DFT results

Task: estimate the DFT-r2SCAN result for Sr4HfO6 (space group R-3c, #167).
Answer: high-frequency dielectric constant 3.69, lattice contribution to the permittivity ε_latt 15.0, real part of the refractive index 1.92, refractive index anisotropy (Δn) 0.052, sub-bandgap reflectance 0.099 and high-frequency polarizability α∞ 19.4 Å³ per formula unit

Q: What does DFT-HSE06 give for MgZnSe2 (space group Pmn2_1, #31)?
A: The high-frequency dielectric constant is 5.06, the real part of the refractive index is 2.25, the refractive index anisotropy (Δn) is 0.019, the sub-bandgap reflectance is 0.148 and the high-frequency polarizability α∞ is 13.3 Å³ per formula unit.

Q: What does DFT-HSE06 give for CsCl-type magnesium monoxide?
A: The high-frequency dielectric constant is 3.36, the real part of the refractive index is 1.83, the refractive index anisotropy (Δn) is 0.000, the sub-bandgap reflectance is 0.087 and the high-frequency polarizability α∞ is 1.90 Å³ per formula unit.
When MgO (periclase, Fm-3m) is measured, the refractive index is 1.74 (visible light). When MgO (phase not stated) is measured, the electronic permittivity is 2.95 (optical frequencies).

Task: estimate the DFT-HSE06 result for NiSO4 (nickelous sulfate) (space group Cmcm, #63).
Answer: high-frequency dielectric constant 2.99, real part of the refractive index 1.73, refractive index anisotropy (Δn) 0.024, sub-bandgap reflectance 0.071 and high-frequency polarizability α∞ 6.11 Å³ per formula unit
As measured, it has a refractive index of 1.695 (powder, at 589 nm, least principal value, grain immersion in white light).

Task: estimate the r2SCAN and r2SCAN+rVV10 result for Tl6SI4 (space group P4/mnc, #128).
Answer: high-frequency dielectric constant 6.66, lattice contribution to the permittivity ε_latt 11.0, real part of the refractive index 2.58, refractive index anisotropy (Δn) 0.080, sub-bandgap reflectance 0.195 and high-frequency polarizability α∞ 62.6 Å³ per formula unit

Q: What does DFT-HSE06 give for PbSO4 (space group Pnma)?
A: The high-frequency dielectric constant is 3.20, the real part of the refractive index is 1.79, the refractive index anisotropy (Δn) is 0.029, the sub-bandgap reflectance is 0.080 and the high-frequency polarizability α∞ is 8.84 Å³ per formula unit.
Experimentally, it has a refractive index of 1.88 (anglesite, at 589 nm, birefringent) and a size of the birefringence of 0.017 (anglesite, single crystal, at 589 nm).

Task: estimate the r2SCAN+U+rVV10 and HSE06 result for Mn(H2PO4)2·2H2O (space group P2_1/c, #14).
Answer: high-frequency dielectric constant 2.41, lattice contribution to the permittivity ε_latt 3.10, real part of the refractive index 1.55, refractive index anisotropy (Δn) 0.069, sub-bandgap reflectance 0.047 and high-frequency polarizability α∞ 14.6 Å³ per formula unit

Q: What does DFT-r2SCAN give for MgHgS2 (space group Pna2_1, #33)?
A: The high-frequency dielectric constant is 5.42, the lattice contribution to the permittivity ε_latt is 5.82, the real part of the refractive index is 2.33, the refractive index anisotropy (Δn) is 0.028, the sub-bandgap reflectance is 0.159 and the high-frequency polarizability α∞ is 13.8 Å³ per formula unit.